Computed values

When MgTiO3 in R3m is calculated with DFT (PBEsol), the hole eff. mass (directional harmonic avg.) is 1.458 mₑ.
When SrPbCrNbO6 in F-43m (-2.25% biaxial strain in the (001) plane) is calculated with DFT (PBE), the largest on-site spin moment is 2.217 Bohr magnetons, the energy relative to the unstrained structure is 14.31 meV atom⁻¹ and the mean in-plane stress (negative in compression) is -8.321 GPa.
When AlGa2ScN4 in P-42m, tetragonal is calculated with DFT (PBE), the volume per atom is 12.2 Å³ per atom.
We ran DFT (PBEsol) on Nb2CN in Pmmn, orthorhombic (ε_[001] = -2%, uniaxial) and found that its volume per atom is 10.7 Å³ per atom.
We ran DFT (PBEsol) on Sc2Ga5InN8 in P-42m, tetragonal (ε_[001] = +1%, uniaxial) and found that its volume per atom is 12.6 Å³ per atom.
We ran PET-OMat-S (machine-learned potential) on ScLa3Br3 in Pm-3m, cubic and found that its volume per atom is 34.4 Å³ per atom.
We ran revPBE on gahnite (zinc aluminate) (-3% equibiaxial strain in (001)) and found that its conduction-band effective mass is 0.35 mₑ.
When Au3KNI in P3m1, trigonal is calculated with PET-OMAD-S (machine-learned potential) (remark: without LO-TO splitting), the maximum zone-center phonon frequency (no LO-TO splitting) is 504 cm⁻¹.
When a sheet of Be2SnSe6O is calculated with HSE06@PBE, the computed band-gap energy is 2.28 eV.
When MoPtS4 in P-3m1 is calculated with rVV10, the DOS within ~0.4 eV of E_F is 0.352 states/eV per atom.
When In4Te2SeS in P3m1 is calculated with PET-MAD-S 1.6+D3(BJ) (machine-learned potential), the volume per atom is 31.5 Å³ per atom.
When LiNaCl2 in P4/mmm, tetragonal is calculated with DFT (PBE), the volume per atom is 20.4 Å³ per atom.
When Sn4GeSi7 in Cm, monoclinic (ε_[010] = -2%, uniaxial) is calculated with DFT (r2SCAN), the DOS within ~0.4 eV of E_F is 0.130 states/eV per atom, the energy relative to the unstrained structure is 3.244 meV atom⁻¹ and the uniaxial stress σ (positive in tension) is -1.891 GPa.
Experiment gives AgLa (Pm-3m) a band gap of 0 eV (a metal, no gap). When AgLa in Pm-3m, cubic is calculated with RPBE, the computed band-gap energy is 0.00 eV.
We ran RPBE on FeCo2S4 in Fd-3m and found that its heat of formation is -0.36 eV/atom.
We ran DFT (r2SCAN) on Nb2FeSr3O9 in P-3m1, trigonal and found that its magnetization M is 0.27 μB/atom.
We ran DFT (PBE) on Al7Ga6Co13 in R-3, rhombohedral and found that its heat of formation is -0.31 eV/atom.
We ran DFT (PBEsol) on K2TaCl6 in Fm-3m and found that its DOS within ~0.2 eV of E_F is 0.777 states/eV per atom.
When unstrained ZnPt (P4/mmm) is measured, the volume is 14.40 Å³/atom (diffraction). We ran MACE-MPA-0 (machine-learned potential) on L10 ZnPt in P4/mmm, tetragonal (-3.6% equibiaxial strain in (001)) and found that its volume per atom is 14.2 Å³ per atom.
Measurements on AlAs (F-43m) find a Poisson's ratio of 0.27 and a longitudinal speed of sound of 5.7 km/s (approximate, derived from GaAs/AlAs superlattice line frequencies with elastic model, along growth axis, Raman folded acoustic phonons). Measurements on AlAs (sphalerite, F-43m) find a microindentation hardness of 5 GPa (50 g load). We ran DFT (PBEsol) on wurtzite aluminum arsenide in P63mc, hexagonal and found that its C13 is 35.75 GPa, its C33 is 147.5 GPa, its C44 is 31.34 GPa, its ν_H is 0.271, its hardness (Vickers, empirical estimate) is 5.871 GPa and its longitudinal acoustic velocity (polycrystalline average) is 5.780 km s⁻¹.
We ran PET-OMAD-S+D3(BJ) (machine-learned potential) on SnMo3S5Se3 in P3m1, trigonal and found that its shear modulus (VRH average) is 41.45 GPa, its Young's modulus (Voigt–Reuss–Hill average) is 103.3 GPa, its C11 is 195.2 GPa, its C12 is 54.35 GPa, its C13 is 20.52 GPa and its C33 is 87.19 GPa.
We ran CHGNet 0.3.0 (machine-learned potential) on CsCl-type RhTi (remark: without LO-TO splitting) and found that its maximum zone-center phonon frequency (no LO-TO splitting) is 116 cm⁻¹.
When GaAlSb2 in P-4m2 (-2% biaxial strain in the (001) plane) is calculated with DFT (PBE), the volume per atom is 29.5 Å³ per atom.
Experimentally, AgI (P6mm) has a volume of 34.45 Å³/atom (diffraction). We ran DFT (PBE) on AgI in Fm-3m and found that its volume per atom is 29.9 Å³ per atom.
We ran revTPSS on Fe2BiTiO6 in R3, rhombohedral (+1.5% equibiaxial strain in (0001)) and found that its DOS within ~0.2 eV of E_F is 0.695 states/eV per atom, its spin polarization near E_F is -22.18 % and its largest on-site spin moment is 3.654 Bohr magnetons.
We ran PBE+D3(BJ) on MoWS2Te2 in P3m1, trigonal (+4.5% equibiaxial strain in (0001)) and found that its volume per atom is 21.9 Å³ per atom.
We ran PBE+D3(BJ) on Sn2S3Se in Cm, monoclinic (remark: doubtful) and found that its conduction-band effective mass is 0.33 mₑ.
Measurements on YAs (Fm-3m) find a formation enthalpy of -77.4 kcal/mol, or -1.68 eV/atom (NaCl structure). When NaCl-type yttrium arsenide is calculated with DFT (PBE), the heat of formation is -1.57 eV/atom.
We ran DFT (PBEsol) on SnSi4C5 in P3m1 (+3% uniaxial strain along [1-100]) and found that its hole eff. mass (directional harmonic avg.) is 0.590 mₑ, its energy relative to the unstrained structure is 11.77 meV atom⁻¹ and its uniaxial stress σ (positive in tension) is 11.11 GPa.
We ran rev-vdW-DF2 on W2SSe3 in P-3m1 (P-3m1 order with 20% unlike pairs) and found that its lattice parameter a is 3.268 Å, its c lattice constant is 25.85 Å, its D_calc is 8.845 g/cm3 and its mean NN distance is 2.504 Å.
When InAlAsBi in Pmm2 is calculated with DFT (PBE), the volume per atom is 31.0 Å³ per atom.
When InGaBi2O6 in P-6m2, hexagonal is calculated with DFT (PBEsol), the volume per atom is 14.4 Å³ per atom.